Computed values

| crystal | space group | case | theory | remark | result | experiment |
|---|---|---|---|---|---|---|
| FeB-type hafnium monosilicide | Pnma | +2% [100] uniaxial strain | r2SCAN | - | DOS within ~0.2 eV of EF 0.216 states/eV per atom; E(ε) − E(0) 3.899 meV per atom; uniaxial stress σ (positive in tension) 3.765 GPa | - |
| bismuth antimonide Bi₃Sb | Cm | +2.25% strain along [100], no Poisson relaxation | PBE | doubtful | DOS within ~0.2 eV of EF 0.097 states/eV per atom | - |
| barium tantalum oxide BaTaO₃ | Pm3̄m | - | PBE | - | DOS within ~0.2 eV of EF 0.240 states/eV per atom | - |
| Heusler Co₂FeGe | Fm3̄m | - | LDA | doubtful | DOS within ~0.2 eV of EF 0.720 states/eV per atom; spin polarization around the Fermi energy -47.24 % | - |
| tin germanide SnGe₇ | Cm | - | PW91 | - | DOS within ~0.2 eV of EF 0.045 states/eV per atom | - |
| VWCN | Pmm2 | using the TaWCN cell parameters | PBEsol | - | DOS within ~0.2 eV of EF 0.158 states/eV per atom; average electron speed at the Fermi level 2.876 10⁵ m/s | - |
| nickel palladium silicide Ni₃PdSi₄ | Pm | +2.4% [010] uniaxial strain | rSCAN | - | DOS within ~0.2 eV of EF 0.267 states/eV per atom; E(ε) − E(0) 2.104 meV per atom; uniaxial stress σ (positive in tension) 2.877 GPa | - |
| A15 V₃Pt | Pm3̄n | - | PBE | - | DOS within ~0.2 eV of EF 1.363 states/eV per atom | - |
| chromium molybdenum nitride CrMoN₂ | Pmm2 | - | PBEsol | - | DOS within ~0.2 eV of EF 0.624 states/eV per atom | - |
| indium manganese oxide InMnO₃ | P6₃/mmc | - | PBE+U | not the ground state | DOS within ~0.2 eV of EF 0.071 states/eV per atom; spin polarization around the Fermi energy 100 %; largest on-site spin moment 3.489 μB | InMnO3 (P63cm): ordered moment = 3.25 μB (for Mn, at 1.5 K, by neutron diffraction, on a powder) |
| δ-titanium hydride | - | under 3 GPa | rev-vdW-DF2 | - | DOS within ~0.2 eV of EF 0.570 states/eV per atom; average electron speed at the Fermi level 1.936 10⁵ m/s | - |
| vanadium hafnium niobium carbide VHf₂NbC₄ | Pmmm | -3% biaxial strain parallel to (001), zero out-of-plane strain | PBEsol | - | DOS within ~0.2 eV of EF 0.350 states/eV per atom; E(ε) − E(0) 47.95 meV per atom; average in-plane normal stress (+ tensile, − compressive) -23.81 GPa | - |
| Ge₂Sb₂O₅ | P3̄m1 | - | LAK | - | DOS within ~0.2 eV of EF 0.073 states/eV per atom | - |
| Co2NiCu2 | R3m | - | LAK | - | DOS within ~0.2 eV of EF 0.597 states/eV per atom; spin polarization around the Fermi energy -56.45 %; largest on-site spin moment 1.926 μB | - |
| AcN | P63mc | +1.5% biaxial strain in the (0001) plane, other dimensions held | PBEsol | - | DOS within ~0.2 eV of EF 0.069 states/eV per atom | - |
| scandium cobalt carbide Sc₃CoC₄ | Immm | - | r2SCAN | - | DOS within ~0.2 eV of EF 0.340 states/eV per atom | - |
| silver telluride AgTe₃ | Im3̄m | -0.75% [111] uniaxial strain | revPBE+D3(BJ) | doubtful | DOS within ~0.2 eV of EF 0.412 states/eV per atom; average electron speed at the Fermi level 8.111 10⁵ m/s | - |
| 1T-platinum diselenide | - | -2.4% [11̄00] uniaxial strain | vdW-DF-cx | - | DOS within ~0.2 eV of EF 0.250 states/eV per atom | - |
| La₂Al₃In intermetallic | Pmm2 | (001) biaxial strain, ε = -1% | r2SCAN | - | DOS within ~0.2 eV of EF 0.471 states/eV per atom | - |
| palladium platinum silicide Pd₃Pt₃Si₂ | Pmmm | - | r²SCAN+rVV10 | - | DOS within ~0.2 eV of EF 0.306 states/eV per atom | - |
| platinum cobalt boride PtCoB₂ | I4̄m2 | (001) biaxial strain, ε = +0.5% | r2SCAN | - | DOS within ~0.2 eV of EF 0.259 states/eV per atom | - |
| tantalum platinum sulfide TaPtS₄ | P2/m | - | r²SCAN+rVV10 | - | DOS within ~0.2 eV of EF 0.562 states/eV per atom | - |
| Pt | Fm-3m | - | PBEsol | - | DOS within ~0.2 eV of EF 1.798 states/eV per atom; average electron speed at the Fermi level 4.258 10⁵ m/s; modulus of rigidity (Hill average) 65.34 GPa; Hill-averaged Young's modulus 182.1 GPa; elastic stiffness coefficient c11 350.9 GPa; elastic stiffness coefficient c12 251.4 GPa | shear modulus = 63 GPa, Young's modulus = 173 GPa (fcc), C11 = 346.7 GPa (fcc, 298 K), C12 = 245.8 GPa (single crystal, 300 K, inelastic X-ray scattering) |
| tantalum titanium silicide TaTi₃Si₄ | Pmmm | +1.6% strain along [100], no Poisson relaxation | SCAN | - | DOS within ~0.2 eV of EF 0.540 states/eV per atom | - |